Simulation summary

We ran r²SCAN+rVV10 on CsLa2CuS4 in No. 63 and found that its calculated band gap is 1.22 eV.
We ran HSE06 on CoRhTe4 in P2/m and found that its calculated band gap is 0.00 eV.
We ran r2SCAN on Ti4WZn3 in No. 123 and found that its calculated band gap is 0.00 eV.
When AgCd2GaSe2S2 in No. 8 is calculated with GW (G₀W₀@r²SCAN), the calculated band gap is 1.15 eV.
We ran r2SCAN on Ba2CuAlF9 in P21 and found that its calculated band gap is 1.07 eV.
When BaGaAs in No. 8 is calculated with HSE06, the calculated band gap is 0.56 eV.
We ran HSE06 on ScVO4 in No. 14 and found that its calculated band gap is 2.20 eV. In experiments on ScVO4 (I41/amd), the optical gap is 3.49 eV (77 K, lowest band of the luminescence excitation spectrum).
We ran HSE06 on BaAmF5 in No. 15 and found that its calculated band gap is 3.79 eV.
When Sr2GaRuO6 in No. 12 is calculated with HSE06, the calculated band gap is 2.26 eV.
When Ti3Pd4Sb4 in I-42m is calculated with r2SCAN, the calculated band gap is 0.75 eV.
We ran r²SCAN+rVV10 on Rb2Mg2BiSb in No. 99 and found that its calculated band gap is 1.26 eV.
We ran r2SCAN on Mg3Au2Ga4 in No. 12 and found that its calculated band gap is 0.00 eV.
When FeCl2·2H2O in No. 12 is calculated with HSE06, the calculated band gap is 3.92 eV.
We ran HSE06 on Tl3Sc3USe8 in No. 166 and found that its calculated band gap is 1.37 eV.
We ran HSE06 on FrHgCl2 in I4mm and found that its calculated band gap is 0.90 eV.
We ran r2SCAN on Y2Ru2Ge2C in No. 12 and found that its calculated band gap is 0.00 eV.
We ran HSE06 on tavorite-type LiV(PO4)F and found that its calculated band gap is 3.37 eV.
We ran r²SCAN+rVV10 on C13H11CuN3O2S in No. 2 and found that its calculated band gap is 1.75 eV.
When K2FeSnCl6 in P-1 is calculated with HSE06, the calculated band gap is 3.48 eV.
We ran r2SCAN on Mn6Ga5Al in No. 65 and found that its calculated band gap is 0.00 eV.
We ran HSE06 on KAgAl2Cl8 in R-3 and found that its calculated band gap is 5.34 eV.
When Tl2UPuS4 in No. 10 is calculated with r²SCAN+rVV10, the calculated band gap is 0.00 eV.
We ran r²SCAN+rVV10 on La6Bi3SbTe2 in C2/m and found that its calculated band gap is 0.00 eV.
We ran r²SCAN+rVV10 on RbCu2BrCl2 in No. 11 and found that its calculated band gap is 1.99 eV.